Calculated properties

According to r2SCAN+D3(BJ)-ATM, CdAlInSeTe3 [P1] has a one-third of the trace of the high-frequency dielectric tensor of 7.478 and a n_avg (long-wavelength limit, mean over directions) of 2.735.
According to DFT-HSE06, MgZn3O4 [Cmmm] has a theoretical min. direct gap of 3.123 eV. As measured, MgZn3O4 (alloy, P63mc) has a band gap of 3.83 eV (film, optical absorption).
According to DFT-HSE06, Sn3Ge [C2/m] has a V/N of 32.0 Å^3/atom.
According to r2SCAN+SOC, Al5P2AsSb2 [R3m] (-3% biaxial strain in the (0001) plane) has a strain energy of 22.28 meV/atom and a half-trace of the in-plane stress tensor (compression negative) of -5.078 GPa.
According to RPA@r2SCAN, Mo2WH3 [Cmcm] has an E_mix (ref. WH and MoH, both P63/mmc) of 10.19 meV/atom.
At the OFR2 level, BaSrAs2 [P-6m2] (remark: doubtful: the gap is so narrow that the bands may be inverted) shows a CBM effective mass of 0.20 m_0.
At the DFT (LDA) level, AlBN2 [P-4m2] (-1.5% uniaxial strain along [100]) shows a theoretical energy gap of 2.39 eV.
According to MS1, RbNaBe2P2 [P4mm] (remark: doubtful) has a harmonic mean of the directional hole effective masses of 0.472 m_0.
At the DFT-r2SCAN level, Ti3Ru3IrRh2Al3 [Imm2] shows a ρ of 9.247 g/cc, an average nearest-neighbor distance of 2.618 angstrom, an a of 4.279 angstrom, a length of lattice vector b of 12.84 angstrom, a cell length c of 6.052 angstrom and a mean interatomic distance between rhodium and its 8 nearest neighbouring atoms of 2.620 angstrom.
At the DFT (LDA) level, SiI4 [I-42m] shows a theoretical min. direct gap of 2.296 eV.
At the DFT-PBEsol level, NaAlSe2 [C2] (-2.4% uniaxial strain along [010]) shows a strain energy of 1.290 meV/atom and a stress along the uniaxial loading direction (positive for tension) of -0.475 GPa.
At the HSE06+BSE level, Al3GaN4 [Pm-3m] shows an index of refraction n at a wavelength of 589 nm accounting for electron-hole attraction of 2.302.
According to DFT-r2SCAN, Sr5SSe4 [I4/mmm] (at 3 GPa) has a theoretical min. direct gap of 2.601 eV.
At the DFT-HSE06 level, KRb2Cu3AsP [R3m] shows a ρ of 3.928 g/cc, an average nearest-neighbor distance of 2.747 angstrom, an a of 6.035 angstrom, a cell length c of 20.37 angstrom, a mean interatomic distance between phosphorus and its 3 nearest neighbouring atoms of 2.244 angstrom and a mean interatomic distance between arsenic and its 3 nearest neighbouring atoms of 2.355 angstrom.
According to DFT-r2SCAN, Nb10MnRe [I4/mmm] has an average DOS within approximately ±0.4 eV of the Fermi level of 0.922 states/eV per atom.
According to EAM (force field), Pt8AgAu [P2/m] has a polycrystalline shear modulus in the Voigt-Reuss-Hill approximation of 50.49 GPa, a VRH-averaged elastic modulus E of 140.9 GPa, a Poisson's ratio νH in the Hill approximation of 0.395, a longitudinal wave velocity of the polycrystalline aggregate of 3.800 km/s, an aggregate shear-wave velocity VS of 1.581 km/s and a θD from the mean sound velocity of 214.3 K.
According to DFT-r2SCAN, Ru2Pt [P-6m2] has a formation energy per atom of 0.05 eV/atom.
At the SevenNet-0 (machine-learned potential) level, NbRu2Al [Fm-3m] (+1.6% strain along the [001] axis, no transverse cell relaxation) shows a frequency of the lowest Γ-point optical mode (negative values denote imaginary frequencies) of 14.44 1/cm.
At the DFT-r2SCAN level, KHBr2 [C2/c] shows a CBM effective mass of 0.41 m_0.
At the DFT-HSE06 level, ZrRuIrIn [I-4m2] shows a V/N of 16.7 Å^3/atom.
According to DFT (LDA), MoSnO4 [P213] (remark: doubtful: it includes the strain energy of another functional's geometry) has a formation energy per atom of -2.02 eV/atom.
At the optPBE-vdW level, In2S2Te [I4_1md] shows a V/N of 32.7 Å^3/atom.
According to DFT-r2SCAN, La2Rh3Zn [R-3m] has a product of resistivity and electron mean free path along the c direction of 14.44 10⁻¹⁶ Ω m².
At the DFT-HSE06 level, In2Al3AsP4 [R3m] (remark: without LO-TO splitting) shows a maximum zone-center phonon frequency (no LO-TO splitting) of 467 1/cm.
At the DFT-PBEsol level, chalcopyrite AgFeSe2 shows a V/N of 22.6 Å^3/atom.
According to DFT-r2SCAN, Hg4S2SeTe [C2/m] (on the lattice of Pb4S2SeTe) has an average nearest-neighbor distance of 2.734 angstrom and a ⟨d⟩ from the Hg site to its 6 NNs of 3.099 angstrom.
At the DFT (LDA) level, MgCrCl6 [R-3] (remark: doubtful: it includes the strain energy of another functional's geometry) shows a formation energy per atom of -1.38 eV/atom.
According to OFR2, Ga2Si2O7 [Fd-3m] has a harmonic mean of the directional hole effective masses of 1.492 m_0.
At the rigid-ion Morse (force field) level, Zr3GeO8 [C2/m] shows a B0 of 262 GPa.
According to DFT (LDA), ZrTe [P-6m2] (remark: without LO-TO splitting) has a maximum zone-center phonon frequency (no LO-TO splitting) of 216 1/cm.
According to DFT-HSE06, Ti4Pt4Pb3Si [Amm2] has a theoretical energy gap of 0.90 eV.
According to DFT-r2SCAN, RbK2LaBr6 [R3] ((0001) biaxial strain, ε = +1%) has a frequency of the lowest Γ-point optical mode (negative values denote imaginary frequencies) of 37.19 1/cm, a one-third of the trace of the high-frequency dielectric tensor of 2.542, a n_avg (long-wavelength limit, mean over directions) of 1.595 and a birefringence (ne − no) of -0.005.